Simulation summary

[r2SCAN meta-GGA] Ac4N2O3 [C2/m]: electron effective mass m* = 0.52 m_0
[DFT-LDA] Ba3SiSeS3O [R3m]: volume per atom = 27.0 Å³/atom
[r2SCAN meta-GGA] Ti2NiAu [P4mm], -1.2% biaxial strain in the (100) plane: computed band-gap energy = 0.00 eV
[r2SCAN meta-GGA] delafossite PdCoO2 [R-3m]: enthalpy of formation = -1.08 eV/atom
[vdW-DF-C09] RuAl3 [Pmmn]: DOS near E_F (about ±0.2 eV) = 0.618 states/eV per atom
[PBEsol+D3] monoclinic Ga2Se3, +4.5% biaxial strain in the (010) plane: volume per atom = 25.7 Å³/atom [experiment: unstrained Ga2Se3 (Cc): volume = 24.56 Å³/atom (diffraction)]
[Tersoff (force field)] Si7Ge9 [P3m1], +2.4% uniaxial strain along [0001] (remark: without LO-TO splitting): ω_max(Γ) = 496 cm-1
[DFT (PBEsol)] Rb2SBr4 [I4/mmm]: shear modulus (VRH average) = 6.05 GPa, VRH Young's modulus = 15.16 GPa, C11 = 18.12 GPa, C12 = 5.32 GPa, C13 = 6.76 GPa
[HSE12] InGa3P2Sb2 [P-4m2]: computed min. direct gap = 0.924 eV
[HSE06 hybrid DFT] Rb2PbCd2Se4 [C2/m], +3% uniaxial strain along [010]: computed min. direct gap = 2.699 eV
[DFT-LDA] LiCa2NS [P4/mmm]: computed min. direct gap = 0.829 eV
[rVV10] LiTcCl6 [C2/m]: lattice constant a = 6.100 angstrom, b-axis length = 10.33 angstrom, c = 6.038 angstrom, calculated density = 2.962 g/cm3, average nearest-neighbor distance ⟨d_NN⟩ = 2.351 angstrom, β (conventional cell) = 110.7 deg
[PET-MAD-S 1.6 (machine-learned potential)] MgCd3SeTe3 [P3m1]: frequency of the lowest Γ-point optical mode (negative values denote imaginary frequencies) = 20.49 cm-1
[MACE-MPA-0 (machine-learned potential)] CaLaNi [I4mm] (remark: without LO-TO splitting): ω_max(Γ) = 153 cm-1
[HSE06 hybrid DFT] NbNi4Ga [C2/m], +1% biaxial strain in the (010) plane (remark: doubtful: it relaxed to a cell whose proportions differ from the given one's by over 8%): DOS near E_F (about ±0.2 eV) = 0.443 states/eV per atom, strain energy = 1.009 meV per atom, ⟨σ_∥⟩ (tension positive) = 1.182 GPa
[DFT (PBEsol)] Na3TeF [Pm-3m], at 2 GPa (remark: without LO-TO splitting): ω_max(Γ) = 280 cm-1
[optB88-vdW] Sr4Te3 [R-3m], at 2 GPa: computed band-gap energy = 0.00 eV
[r2SCAN meta-GGA] NbVBr6 [I4/mmm]: enthalpy of formation = -1.05 eV/atom
[DFT (PBEsol)] Cu2Sc2SO3 [Cm] (remark: without LO-TO splitting): ω_max(Γ) = 621 cm-1
[DFT (PBEsol)] Ti4NbMo3N4 [I4mm]: volume per atom = 11.8 Å³/atom
[DFT (PBEsol)] ZrO2 [Pca21] (remark: without LO-TO splitting): ω_max(Γ) = 711 cm-1 [experiment: ZrO2 (monoclinic, P21/c): highest zone-centre phonon = 753 cm⁻¹ (powder, Raman spectroscopy)]
[r2SCAN meta-GGA] Mn2PtGe [P4/mmm], -3.6% uniaxial strain along [100]: c = 3.910 angstrom, calculated density = 10.62 g/cm3, average nearest-neighbor distance ⟨d_NN⟩ = 2.721 angstrom, shortest Mn–neighbor distance in the first coordination shell = 2.721 angstrom, longest Mn bond length in the first coordination shell = 2.792 angstrom, average lateral strain = 1.368 %
[r2SCAN meta-GGA] ZrWCoSi2 [I-4m2], +3% biaxial strain in the (110) plane: strain perpendicular to the (110) plane = -1.785 %
[BEEF-vdW] Zr3V2Zn [P4/mmm] (remark: not the ground state; doubtful; without LO-TO splitting): ω_max(Γ) = 219 cm-1